Calculations on Ta3W13 in Amm2 with r²SCAN yield a volume per atom of 16.3 Å^3/atom.

Calculations on P substituting for Ge (P_Ge) (site 4 of 6) in Ge3C4 in Cm (on 1 of 18 sublattice sites) with HSE12s yield a DOS near EF (about ±0.4 eV) of 0.125 states/eV per atom.

With rMS-RPBEl, we obtain for Bi substituting for Pb (Bi_Pb) in Ti6Pb2O in P-3m1 (on 1 of 6 sublattice sites) (remark: doubtful: it includes the strain energy of another functional's geometry) a ΔE_sub of -0.06 eV.

Calculations on a (1 1 0)-oriented Pt5NiCu4 surface in P4/mmm (film 7.7 angstroms in thickness) with r²SCAN yield a calculated bandgap of 0.00 eV.

Calculations on a (11-20)-oriented Ir3Co4 surface in R3m (film 5.2 angstroms in thickness) with r²SCAN yield a DOS near EF (about ±0.2 eV) of 0.988 states/eV per atom, a spin polarisation near the Fermi level of -22.01 % and a maximum local spin moment of 2.166 Bohr magnetons.

Calculations on La substituting for Ba (La_Ba) in Ba2ThAg2Se5 in C2/m (on 1 of 6 sublattice sites) with r²SCAN (remark: doubtful) yield a total spin magnetic moment of the cell of 0.500 Bohr magnetons and a maximum local spin moment of 0.075 Bohr magnetons.

With r²SCAN, we obtain for a neutral H interstitial in Ti2RuRh in Fm-3m (32-atom cell) a DOS near EF (about ±0.4 eV) of 0.826 states/eV per atom.

Calculations on a (1 0 1)-oriented Au5Ag4Ge surface in P4/mmm (film 11.4 angstroms in thickness) with r2SCAN+rVV10 yield an electron work function of 4.69 eV.

Calculations on a (10-10)-oriented CaNi2Ga surface in P63/mmc (film 7.1 angstroms in thickness) with PBEsol yield a DOS near EF (about ±0.2 eV) of 0.571 states/eV per atom.

Calculations on neutral interstitial F (F_i) in KH3Cu2P2O8F2 in C2/m (vs. pure elements, 36 atoms/cell) with LDA (remark: doubtful: it includes the strain energy of another functional's geometry) yield a formation energy of -1.21 eV.

With HSE06, we obtain for MgCd3Zn2Te5Se in Cm a volume per atom of 31.8 Å^3/atom.

Calculations on Mn2Co in I41/amd with r²SCAN (remark: not the ground state; doubtful: it relaxed to a cell whose proportions differ from the given one's by over 8%) yield a net spin moment of 3.16 Bohr magnetons per atom.

Calculations on the (100) surface of ZnO in Pbca (8.2 Å film) with r2SCAN+D4 yield an ionization energy of 5.68 eV. As measured, ZnO (P63mc) has an ionisation energy of 7.82 eV (photoemission threshold).

With bond-order (force field), we obtain for a (0 1 0)-oriented Cd2ZnTe3 surface in Cc (film 13.5 angstroms in thickness) a surface energy of 0.63 J/m².

Calculations on PbAt2 in R-3m with r2SCAN+rVV10 yield a volume per atom of 44.8 Å^3/atom.

Calculations on Al substituting for Ge (Al_Ge) in YPt2Ge in Pnma (on 1 of 8 sublattice sites) with vdW-DF-cx (remark: doubtful: it includes the strain energy of another functional's geometry) yield a ΔE_sub of -0.65 eV.

With vdW-DF2, we obtain for a (0 1 0)-oriented ordered In0.6Al0.4P0.6Sb0.4 surface in Cm (film 6.3 angstroms in thickness) (remark: doubtful: it includes the strain energy of another functional's geometry) a surface energy of 0.53 J/m².

Calculations on TiPtAl5 in P4/mmm with r2SCAN+rVV10 yield a volume per atom of 16.2 Å^3/atom.

With PET-OMat-S (machine-learned potential), we obtain for molybdenum diarsenide in C2/m a volume per atom of 17.2 Å^3/atom. When MoAs2 (C2) is measured, the volume is 16.77 Å³/atom (diffraction).

Calculations on InAl2NP2 in Imm2 with r2SCAN+D4 yield an E_form of -0.68 eV atom⁻¹.

With PBEsol, we obtain for a neutral C interstitial in Fe3C in P6322 (24-atom cell, C-rich) (remark: doubtful: the cell's symmetry or starting geometry may have kept it from a lower structure) a formation energy of 1.55 eV.

With r²SCAN, we obtain for a (11-20)-oriented potassium chromium disulfide surface in P-3m1 (film 5.4 angstroms in thickness) an ionization energy of 3.62 eV.

With PET-MAD-S 1.6 (machine-learned potential), we obtain for a (0 0 1)-oriented AuAgSn2 surface in P21/m (film 7.0 angstroms in thickness) a surface energy of 0.51 J/m².

With r²SCAN, we obtain for a neutral Ni monovacancy (V_Ni) (site 3 of 4) in PtNi4CuAl6 in P4mm (periodic cell with 24 atoms) a mean radial shift ⟨Δr⟩ of the defect's first neighbours (negative if inward) of -0.054 Å and a maximum displacement of a host atom from its unrelaxed position of 0.063 Å.

Calculations on NbSn2ReSe8 in Cm with rev-vdW-DF2 yield a volume per atom of 23.7 Å^3/atom.

Calculations on Ca substituting for Sr (Ca_Sr) in SrMg2Bi2 in P-1 (on 1 of 5 sublattice sites) with HSE06 (remark: doubtful: it includes the strain energy of another functional's geometry) yield a ΔE_sub of 0.44 eV.

With TASK, we obtain for a neutral Si monovacancy (V_Si) in ordered Sr0.5Ca0.5ZnSi in P-3m1 (periodic cell with 24 atoms) a DOS near EF (about ±0.4 eV) of 0.315 states/eV per atom.

Calculations on a (0 1 0)-oriented Ba2HgO2Br2 surface in C2/m (film 6.4 angstroms in thickness) with mBEEF (remark: doubtful: it includes the strain energy of another functional's geometry) yield a surface energy of 0.46 J/m².

With HSE06, we obtain for a (10-10) film of ScZr2Zn6 (about 13 Å thick ({11-20} on the underlying hexagonal axes), with Li for the outermost Zn) a calculated bandgap of 0.00 eV.

Calculations on CsLiCdO2 in P-1 with SevenNet-l3i5 (machine-learned potential) (remark: without LO-TO splitting) yield a highest-frequency Γ mode without LO–TO splitting of 467 1/cm.

Calculations on a (10-11)-oriented KRuO3 surface in R-3m (film 4.5 angstroms in thickness) with HSE06 yield a DOS near EF (about ±0.2 eV) of 0.559 states/eV per atom.

With r²SCAN, we obtain for a (10-10)-oriented PdCu surface in R-3m (film 9.3 angstroms in thickness) a calculated bandgap of 0.00 eV. Measurements on bulk PdCu (Pm-3m) find a band gap of 0 eV (metallic, no gap).